DFT results

Calculations on C10H18BrNO4S (P2_1, #4) with r2SCAN+rVV10 yield a formation energy of -0.4 eV/atom.
With r2SCAN+rVV10, we obtain for Ba5AuAs (P21/m) a volume of 49 Å³/atom.
Calculations on Cr5NaSe8 (C2/m, #12) with r2SCAN meta-GGA yield a bulk modulus of 51 GPa.
Calculations on InRh7 (Fm-3m, #225) with r2SCAN meta-GGA yield a states at the Fermi level per eV per atom of its element (Rh 4d) of 0.98, a states at the Fermi level per eV per atom of its element (In 5s) of 0.092 and a states at the Fermi level per eV per atom of its element (In 5p) of 0.097.
Calculations on Hf3Te4 (P63/m) with r2SCAN+rVV10 yield a shear modulus of 33.2 GPa, a Young's modulus of 83.2 GPa, a Poisson ratio of 0.25, a density of 8.63 g/cm³, a hydrostatic bulk modulus of 55.7 GPa and a universal anisotropy index of 0.58.
Calculations on Ga2Ag3Sr (C2/m, #12) with r2SCAN meta-GGA yield an absorption of a small sphere in water (400 to 700 nm) of 33 μm²/μm³ and an absorption of a small sphere in water (700 to 1350 nm) of 3.4 μm²/μm³.
Calculations on UCrLi2Se4 (P2/m, #10) with r2SCAN meta-GGA yield a magnetic moment of 0.8 μB/atom.
With r2SCAN+rVV10, we obtain for AuKI4 (P2_1/c, #14) a volume of 39 Å³/atom. In experiments on it, the volume is 38.89 Å³/atom (diffraction).
With r2SCAN+U, we obtain for ScCoLa2O6 (Fm-3m, #225) a mean Bader charge (La) of 2.15 e, a mean Bader charge (Co) of 1.53 e, a mean Bader charge (Sc) of 2.03 e and a mean Bader charge (O) of -1.31 e.
With r2SCAN meta-GGA, we obtain for AlGa2Hf (I4/mmm, #139) an absorption of a small sphere in water (400 to 700 nm) of 6.4 μm²/μm³ and an absorption of a small sphere in water (700 to 1350 nm) of 5.4 μm²/μm³.
With r2SCAN meta-GGA, we obtain for Sr2Pd4Ga3Sn (P-4m2) a states at Fermi level with spin-orbit coupling of 0.44 per eV per atom.
With r2SCAN+rVV10, we obtain for C18H14AuCl2PS (P-1, #2) an electron mass (at 15° from [10−1]) of 8.6 m_e, an electron mass (at 9° from b) of 19 m_e and an electron mass (at 20° from the normal to the bc plane) of 43 m_e.
Calculations on CrCu2Rb2S4 (P4_2/mcm, #132) with r2SCAN meta-GGA yield a bulk modulus of 36 GPa.
Calculations on AuNa2KS2 (Pnnm, #58) with r2SCAN+rVV10 shifted to the HSE06 gap yield an onset of direct absorption at 1 per μm of 3.92 eV, a calculated onset above band gap of 0.27 eV, an onset of direct absorption at 10 per μm of 4.11 eV, a direct absorption at 589 nm of 0.00 per μm and an efficiency of an ideal solar cell 0.5 μm thick by direct absorption of 0.1 %.
With r2SCAN meta-GGA, we obtain for Os3Eu2B5 (C2, #5) a log moment slope with log volume of 0.04 and a hydrostatic bulk modulus of 158 GPa.
Calculations on Mn3NiNa3S8 (R-3m, #166) with r2SCAN meta-GGA yield a mean Bader charge (Na) of 0.85 e, a mean Bader charge (Ni) of 0.82 e, a mean Bader charge (Mn) of 1.36 e and a mean Bader charge (S) of -0.93 e.